With PBE+D3, we obtain for tetragonal LiAgClBr (space group #123) a lowest zone-center optical phonon frequency (negative if imaginary) of -120.4 cm^-1.
Calculations on rock-salt CsCl (space group Fm-3m) with PET-OMAD-S (machine-learned potential) yield a mean atomic volume of 40.9 A^3/atom. When CsCl (Fm-3m) is measured, the volume is 43.24 Å³/atom (diffraction).
With PBEsol, we obtain for orthorhombic In3GaPSb2As (space group #25) (uniaxially strained by -3% along [001], zero transverse strain) a lowest zone-center optical phonon frequency (negative if imaginary) of 38.52 cm^-1.
With HSE06, we obtain for tetragonal SrMnO3 (space group #140) a calculated minimum direct energy gap of 1.819 eV and a maximum site-projected spin moment of 2.821 Bohr magnetons. When SrMnO3 (4H hexagonal perovskite, P63/mmc) is measured, the band gap is 2.5 eV (film, UV-Vis transmission). When SrMnO3 (cubic, Pm-3m) is measured, the ordered moment is 2.6 μB (for Mn, 77 K).
With HSE06, we obtain for a two-dimensional crystal of ZrS2 (uniaxial ε = -1.5% along the shortest lattice translation) a calculated energy gap of 1.67 eV.
Calculations on cubic TaWCo4 (space group #216) (spin polarisation off) with r²SCAN+rVV10 yield a density of states within about 0.2 eV of the Fermi energy of 1.606 states/eV per atom.
With SevenNet-l3i5 (machine-learned potential), we obtain for hexagonal LiBaAs (space group #187) (under biaxial strain of -2.4% in the (0001) plane) a strain energy of 8.288 meV/atom and a mean biaxial stress (tension positive) of -2.085 GPa.
With SCAN, we obtain for Ge2Ga2O5 (space group P-3m1) a calculated energy gap of 0.81 eV.
Calculations on rhombohedral AgAlO2 (space group #160) (at a pressure of 1.5 GPa) with PET-OMat-S (machine-learned potential) yield a mean atomic volume of 11.0 A^3/atom. Experiment gives AgAlO2 (P63/mmc) at ambient pressure a volume of 11.09 Å³/atom (diffraction).
With PET-OMAD-S (machine-learned potential), we obtain for orthorhombic SnO2 (space group #20) a mean atomic volume of 22.3 A^3/atom. Experimentally, SnO2 (P42/mnm) has a volume of 11.92 Å³/atom (diffraction).
With TPSS, we obtain for tetragonal BaPbSn2O6 (space group #123) a CBM effective mass of 0.24 m₀.
Calculations on orthorhombic InCuO (space group #67) (at a pressure of 6 GPa) with PBE+D3(BJ) yield a mean atomic volume of 14.9 A^3/atom.